Measurements on TlInSe2 (I4/mcm) find a = 8.084, c = 6.844 Å (TlSe type, 298 K, X-ray powder diffraction). LAK predicts that tetragonal TlInSe2 [I4/mcm] has a lattice parameter a of 8.428 angstrom and a cell parameter along the c axis of 7.040 angstrom. Experimentally, Cr2N (P-31m) has a = 4.8, c = 4.472 Å (N sites partially disordered). revTPSS predicts that Cr2N [P-31m] has a lattice parameter a of 4.747 angstrom and a cell parameter along the c axis of 4.479 angstrom. SCAN predicts that BaV2O6·H2O [P2_12_12_1] has a lattice parameter a of 7.369 angstrom, a unit cell dimension b of 8.979 angstrom and a cell parameter along the c axis of 9.746 angstrom. As measured, W10O29 (P2/m) has a = 12.08, b = 3.782, c = 23.62 Å (polycrystal, powder X-ray diffraction, on the paper's own axes). revPBE+D3 predicts that W10O29 [P2/m] (remark: D3 may have made this false) has a lattice parameter a of 12.137 angstrom, a unit cell dimension b of 3.802 angstrom, a cell parameter along the c axis of 24.172 angstrom and a β of 93.41 degrees. In experiments on ZnWO4 (P2/c), a = 4.693, b = 5.721, c = 4.928 Å (diffraction, on the paper's own axes). RPBE gives ZnWO4 [P2/c] (remark: it relaxed far from the starting structure) a lattice parameter a of 4.920 angstrom, a unit cell dimension b of 7.512 angstrom, a cell parameter along the c axis of 4.860 angstrom and a β of 95.91 degrees. In experiments on CsAuBr3 (I4/mmm), a = 7.759, c = 11.308 Å (tetragonal distorted perovskite, powder X-ray diffraction). PBE0 predicts that tetragonal CsAuBr3 perovskite [I4/mmm] has a lattice parameter a of 7.964 angstrom and a cell parameter along the c axis of 11.709 angstrom. optB86b-vdW gives Na2ZnGe2S6 [Cc] a lattice parameter a of 7.243 angstrom, a unit cell dimension b of 12.371 angstrom, a cell parameter along the c axis of 11.465 angstrom and a β of 99.91 degrees. r2SCAN0 gives KInS2 [C2/c] a lattice parameter a of 11.042 angstrom, a unit cell dimension b of 11.041 angstrom, a cell parameter along the c axis of 15.031 angstrom and a β of 100.91 degrees. Experiment gives MnI2 (P-3m1) a = 4.16, c = 6.82 Å (CdI2 type). LDA predicts that CdI2-type MnI2 has a lattice parameter a of 3.987 angstrom and a cell parameter along the c axis of 6.549 angstrom. Experimentally, CaIrO3 (Cmcm) has a = 3.135, b = 9.876, c = 7.295 Å (2 K, diffraction, on the paper's own axes). HSE06+D3 gives post-perovskite CaIrO3 a lattice parameter a of 3.141 angstrom, a unit cell dimension b of 9.718 angstrom and a cell parameter along the c axis of 7.181 angstrom. Experimentally, Zn4Si2O7(OH)2·H2O (Imm2) has a = 8.37, b = 10.722, c = 5.118 Å (orthorhombic hemimorphite, single crystal, single-crystal X-ray diffraction, on the paper's own axes). optB86b-vdW predicts that Zn4Si2O7(OH)2·H2O [Imm2] has a lattice parameter a of 8.460 angstrom, a unit cell dimension b of 10.772 angstrom and a cell parameter along the c axis of 5.109 angstrom. Experimentally, Cs2CrO4 (Pnma) has a = 8.363, b = 6.226, c = 11.135 Å (diffraction, on the paper's own axes). rev-vdW-DF2 predicts that Cs2CrO4 [Pnma] has a lattice parameter a of 8.398 angstrom, a unit cell dimension b of 6.275 angstrom and a cell parameter along the c axis of 11.162 angstrom. Experimentally, Sc5Si3 (P63/mcm) has a = 7.861, c = 5.812 Å (Mn5Si3 type). PBE+D3 gives Sc5Si3 [P63/mcm] a lattice parameter a of 7.807 angstrom and a cell parameter along the c axis of 5.725 angstrom. revPBE+D3 gives CsCuS6 [P-1] a lattice parameter a of 7.030 angstrom, a unit cell dimension b of 10.567 angstrom, a cell parameter along the c axis of 11.115 angstrom, a unit-cell parameter α of 74.47 degrees, a β of 86.44 degrees and a γ of 78.50 degrees. In the lab, CuAlO2 (R-3m) shows a = 2.864, c = 16.95 Å (rhombohedral). r²SCAN predicts that delafossite CuAlO2 [R-3m] has a lattice parameter a of 2.845 angstrom and a cell parameter along the c axis of 16.943 angstrom. In the lab, Sn2P2Se6 (P21/c) shows a = 6.808, b = 7.682, c = 11.667 Å (single crystal, 293 K, single-crystal X-ray diffraction, on the paper's own axes). MS2 gives Sn2P2Se6 [P2_1/c] a lattice parameter a of 6.888 angstrom, a unit cell dimension b of 7.832 angstrom, a cell parameter along the c axis of 11.785 angstrom and a β of 124.92 degrees.